Computed values

formula; space group; case; functional; remark; result; measured
cubic manganese arsenide; F4̄3m; -; MS2; -; "D(E) averaged from about 0.2 eV below to about 0.2 eV above EF 0.600 states/eV per atom; ⟨vF⟩ 5.404 10⁵ m/s; spin polarization near the Fermi level 8.46 %; highest spin moment of any atom 3.769 μB"; MnAs (P63/mmc): ordered moment = 3.3 μB (for Mn, at 4 K, by neutron diffraction)
PdCd3; Pm-3m; +3% uniaxial strain along [001]; vdW-DF2; without LO-TO splitting; highest-frequency Γ mode without LO–TO splitting 134 cm⁻¹; -
tetragonal MoTiSr₂O₆; I4/m; +1% biaxial strain parallel to (110); HSE06 hybrid DFT; -; calculated Eg 0.00 eV; -
NiAs-type chromium monotelluride; -; -; MS2; -; "D(E) averaged from about 0.2 eV below to about 0.2 eV above EF 0.592 states/eV per atom; ⟨vF⟩ 3.940 10⁵ m/s; spin polarization near the Fermi level 38.37 %; highest spin moment of any atom 3.244 μB"; ordered moment = 2.45 μB (NiAs type, for Cr)
rocksalt germanium monosulfide; Fm3̄m; -; rev-vdW-DF2; -; "a 5.411 Å; ρ_calc 4.390 g cm⁻³; average nearest-neighbor distance ⟨dNN⟩ 2.705 Å; min. NN distance for Ge 2.705 Å"; GeS (amorphous): density = 3.31 g/cm³
trigonal MoTiSeTe₃; P3m1; [112̄0] axis strained uniaxially by -4.5%; rev-vdW-DF2; -; "D(E) averaged from about 0.2 eV below to about 0.2 eV above EF 0.335 states/eV per atom; total energy per atom referenced to zero strain 8.228 meV atom⁻¹; axial stress under uniaxial loading (tensile positive) -2.789 GPa"; -
tetragonal manganese distannide; I4/mcm; -; DFT (PBE); -; lowest ω_opt(Γ) (< 0 if imaginary) 87.84 cm⁻¹; -
KCrS2; R-3m; -3.6% biaxial strain in the (0001) plane, other dimensions held; DFT (PBEsol); -; net magnetic moment μ 0.75 Bohr magnetons per atom; -